Within r2SCAN, Na8Be6Si41 (sodium beryllium silicide) (space group Pmm2) is found to have an E_form of 0.05 eV per atom.
Ba4Bi3HgO12 (barium bismuth mercury oxide) (space group P4/m) was studied in r²SCAN+rVV10, where its E_form equals -1.95 eV per atom.
PbSnPoTe (space group R3m) was studied in r²SCAN+rVV10, where its E_form equals -0.30 eV per atom.
KNa2Pb3Mg3In3Se12 (space group P2/m) was studied in r2SCAN, where its E_form equals -1.02 eV per atom.
Within r2SCAN, intermetallic AuBe2 (space group Fd-3m) is found to have an E_form of -0.12 eV per atom.
Within r²SCANh, Ca3HgTi4O12 (space group P42212) is found to have an E_form of -3.13 eV per atom.
Within HSE06, Be5Si2N6 (space group Cm) is found to have an E_form of -1.21 eV per atom.
Within r²SCAN+U, ZnSi2O5 (space group Cccm) (no spin) is found to have an E_form of -2.75 eV per atom.
ordered In0.75Al0.25N (space group Cm) was studied in r²SCAN+rVV10, where its E_form equals -0.47 eV per atom.
Within r2SCAN, LiAlW2Si3N8 (space group Pm) is found to have an E_form of -1.13 eV per atom.
Within r²SCANh, BeGa2O4 (space group I-42d) is found to have an E_form of -2.32 eV per atom.
Within PBEsol, Cu3Pt6SiB3S14 (space group P2221) is found to have an E_form of -0.45 eV per atom.
Within r2SCAN, Y2Te3S2 (space group Cmcm) is found to have an E_form of -1.41 eV per atom.
Ag2CuTaS4 (silver copper tantalum sulfide) (space group Pmn21) was studied in r²SCAN+rVV10, where its E_form equals -0.57 eV per atom.
When YAg (Pm-3m) is measured, the formation enthalpy is -53.6 kJ/mol. Within r2SCAN, YAg (space group Pm-3m) (no spin) is found to have an E_form of -0.32 eV per atom.
Sr2Y2N3 (strontium yttrium nitride) (space group R-3m) was studied in r2SCAN, where its E_form equals -1.35 eV per atom.
Within r²SCAN+U, tetragonal Sr2MgMoO6 is found to have an E_form of -2.87 eV per atom.
CsCl-type LaIn was studied in r²SCAN+rVV10, where its E_form equals -0.64 eV per atom.
Within HSE06, Li6C3Br2 (space group I4/mmm) is found to have an E_form of -0.57 eV per atom.
Within HSE06, cubic pyrochlore Cd2Nb2O7 is found to have an E_form of -2.19 eV per atom.
Within r²SCAN+rVV10, CdBe2Te3 (cadmium beryllium telluride) (space group Cmc21) is found to have an E_form of -0.46 eV per atom.
Within r²SCAN+U, Tl2NiMnO6 (thallium nickel manganese oxide) (space group R3) is found to have an E_form of -1.19 eV per atom.
Rb2BaSnTe4 (rubidium barium tin telluride) (space group P21/c) was studied in r²SCAN+rVV10, where its E_form equals -1.16 eV per atom.
Within r2SCAN, ZrNb2WO10 (space group P1) is found to have an E_form of -2.83 eV per atom.
intermetallic TaCu3 (space group P4/nmm) was studied in r2SCAN, where its E_form equals 0.04 eV per atom.
Within r²SCAN+rVV10, PtTe4 (platinum telluride) (space group P4/m) is found to have an E_form of -0.09 eV per atom.
Within r2SCAN, MnTi2O6 (space group Pnnm) is found to have an E_form of -2.88 eV per atom.
Within r2SCAN, intermetallic K3PdAu5 (space group P-3m1) is found to have an E_form of -0.34 eV per atom.
Y2Ge2O7 (space group C2/m) was studied in r²SCAN+rVV10, where its E_form equals -2.88 eV per atom.
When NiTe (P63/mmc) is measured, the formation enthalpy is -38 kJ/mol (298 K). Within r2SCAN, NiTe (nickel telluride) (space group R3m) is found to have an E_form of -0.16 eV per atom.
BaLa3LuSi3O13 (space group P63) was studied in r2SCAN, where its E_form equals -3.53 eV per atom.
Within r2SCAN, CsInZrTe3 (space group P21/c) is found to have an E_form of -0.98 eV per atom.